Simulation summary

r2SCAN+rVV10 predicts that orthorhombic S1 Se3 W6 (space group Amm2) has a calculated band gap of 0.00 eV.
HSE06+D3(BJ) gives monoclinic Rh1 S3 Sb1 (space group P2$_1$/m) a calculated band gap of 0.67 eV.
DFT (PBEsol) predicts that a (0 1 0)-oriented surface of orthorhombic Cu1 La1 O3 (space group Pbcm) (6.3 Å slab) has a calculated band gap of 0.65 eV.
HSE06@PBE gives a sheet of SnGeS3 (space group P21/c) (2 layers) a calculated band gap of 2.38 eV. Experimentally, bulk SnGeS3 (P21/c) has a band gap of 2.23 eV.
EV93 gives a (11$\bar{2}$0)-oriented surface of trigonal Ac1 O6 Sc1 Te1 (space group P312) (8.0 Å slab) a calculated band gap of 2.58 eV.
r2SCAN meta-GGA predicts that a (11$\bar{2}$0)-oriented surface of rhombohedral Al2 Co2 Ti1 (space group R3m) (5.5 Å slab) (remark: doubtful) has a calculated band gap of 0.00 eV.
HISS gives a (1 0 1)-oriented surface of tetragonal Cr3 V1 W2 (space group P4/mmm) (11.2 Å slab) a calculated band gap of 0.00 eV.
mTASK gives orthorhombic Cd1 Mg2 S2 Se1 (space group Cmc2$_1$) a calculated band gap of 4.72 eV.